## In2B2P3As (P-4m2)
HSE results
incompressibility: 100 GPa

## PtRhIn2 (P4/mmm)
GGA-PBEsol results
incompressibility: 170 GPa

## In4GaP4Bi (Imm2)
GGA-PBEsol results
incompressibility: 60 GPa

## LaRu2In2B (P4/mmm)
PET-OMat-S (machine-learned potential) results
incompressibility: 121 GPa

## AgHg2InSe4 (I-42m)
GGA-PBEsol results
incompressibility: 53 GPa

## ScAuGaAl4 (P4/mmm)
PET-MAD-S 1.6 (machine-learned potential) results
incompressibility: 90 GPa

## delafossite ScCuO2 (R-3m)
GGA-PBEsol results
incompressibility: 148 GPa

## ZrTi3Au4Al4 (C2/m)
GGA-PBEsol results
incompressibility: 141 GPa

## CaYCu2Ge2 (P-3m1)
r²SCAN results
remark: doubtful: it relaxed to a cell whose proportions differ from the given one's by over 8%
incompressibility: 75 GPa

## CsPdO6I (P312)
GGA-PBEsol results
incompressibility: 53 GPa

## TeAsBr (P63mc)
rVV10 results
incompressibility: 31 GPa

## AgCu (Pmma)
PET-OMAD-S (machine-learned potential) results
incompressibility: 133 GPa

## Rb2MnCl5Br (I4mm)
MACE-MPA-0 (machine-learned potential) results
incompressibility: 12 GPa

## SnTiO3 (P21/m)
GGA-PBEsol results
incompressibility: 44 GPa
experimental value: SnTiO3 (R-3): bulk modulus = 23 GPa (synchrotron powder diffraction in a diamond anvil cell to 19 GPa)

## In4GaAl3As8 (I-4m2)
GGA-PBEsol results
incompressibility: 63 GPa

## AgAlSeS (Cc)
MACE-MPA-0 (machine-learned potential) results
incompressibility: 54 GPa

## MgHg4Se5 (R3m)
PET-MAD-S 1.6 (machine-learned potential) results
incompressibility: 46 GPa

## TaHfRu6 (P4/mmm)
PET-OMAD-S (machine-learned potential) results
incompressibility: 262 GPa

## MgAs4 (P21/c)
BEEF-vdW results
incompressibility: 43 GPa

## SrAgSi3 (I4mm)
MACE-MPA-0 (machine-learned potential) results
incompressibility: 66 GPa

## TaHfWMo (P4mm)
GGA-PBEsol results
incompressibility: 208 GPa

## Na2BaSrP2 (P-4m2)
PET-OMAD-S (machine-learned potential) results
incompressibility: 31 GPa

## In4Bi3P (P-43m)
GGA-PBEsol results
incompressibility: 41 GPa

## Pb4Cd2Se5Te (P-3m1)
MACE-MPA-0 (machine-learned potential) results
incompressibility: 45 GPa

## HfZr2TiN4 (Pmmm)
GGA-PBEsol results
incompressibility: 273 GPa

## LiIn3P2Se2 (P-4m2)
GGA-PBEsol results
incompressibility: 46 GPa

## Ni2AuPb (P4/mmm)
HSE results
incompressibility: 142 GPa

## In2SnGeS4 (P2/m)
HSE results
incompressibility: 62 GPa

## BaSe2S (Cc)
PET-MAD-S 1.6+D3(BJ) (machine-learned potential) results
remark: doubtful: it relaxed to a cell whose proportions differ from the given one's by over 8%
incompressibility: 22 GPa

## Mg2Mn2Ti (I4/mmm)
MACE-MPA-0 (machine-learned potential) results
incompressibility: 52 GPa

## NbRuCo2 (P4/mmm)
PET-OMat-S (machine-learned potential) results
incompressibility: 224 GPa

## Rb2KNbO4 (I-42m)
HSE results
incompressibility: 31 GPa